| Formula | Space group | Case | Theory | Remark | Formation enthalpy [eV per atom] | measured |
|---|---|---|---|---|---|---|
| Cu4InSn2Sb | Pmm2 | - | DFT-PBEsol | - | 0.0 | - |
| Hf3Se5Te | R3 | - | rev-vdW-DF2 | - | -1.3 | - |
| CuAgGaBO4 | I-4 | - | DFT (r2SCAN) | - | -1.5 | - |
| Ba2ZnSeO6 | R-3m | - | DFT-PBEsol | - | -1.9 | - |
| SrNiPdSi | R3m | - | DFT-PBEsol | - | -0.6 | - |
| n = 2 Ruddlesden–Popper Sr3Ti2O7 | - | - | MACE-MPA-0 (machine-learned potential) | - | -3.2 | - |
| Ag2HgSiS2Te2 | Aem2 | - | DFT-PBEsol | - | -0.2 | - |
| CaSnF6 | Fm-3m | - | vdW-DF-C09 | - | -3.1 | - |
| FeCo3Au3 | Cm | - | DFT-PBEsol | - | 0.2 | - |
| Ag2HgSnS2Te2 | C2 | - | DFT (r2SCAN) | - | -0.2 | - |
| CaPdPb4 | Cmcm | - | BEEF-vdW | doubtful: it includes the strain energy of another functional's geometry | -0.2 | - |
| Zr2Ti2Ge3 | C2/m | - | DFT (r2SCAN) | - | -0.4 | - |
| ordered Ba0.5Ca1.5Rh3Cu | R3m | - | DFT (r2SCAN) | - | -0.3 | - |
| Ba2TiSnS6 | P4mm | - | r²SCAN+rVV10 | doubtful: it includes the strain energy of another functional's geometry | -1.6 | - |
| Sc2TiSbO6 | R3 | - | DFT-PBEsol | - | -2.8 | - |
| TaS2H | R3m | - | HSE06+D3(BJ) | - | -1.1 | - |
| TiRhPdGa | F-43m | - | revTPSS | doubtful: it includes the strain energy of another functional's geometry | -0.8 | - |
| Ti4SnC2Se | P-6m2 | - | optB86b-vdW | doubtful: it includes the strain energy of another functional's geometry | -1.0 | - |
| TiSn2 | Fddd | - | PET-OMat-S (machine-learned potential) | - | -0.3 | - |
| CsNaTlPO4 | I-4 | - | hybrid DFT (HSE06) | - | -2.0 | - |
| ScAlBr6 | Fm-3m | - | DFT-PBEsol | - | -1.4 | - |
| RuCoNiAl3 | P-3m1 | ordering with P-3m1 symmetry, 0% of pairs unlike | SevenNet-l3i5 (machine-learned potential) | - | -0.7 | - |
| orthorhombic perovskite KNbO3 | - | - | DFT (LDA) | - | -2.9 | formation enthalpy = -1336 kJ/mol (orthorhombic perovskite, powder, 298 K, oxide melt solution calorimetry with thermochemical cycle) |
| SnSi4C5 | Cm | - | TPSS | doubtful: it includes the strain energy of another functional's geometry | -0.1 | - |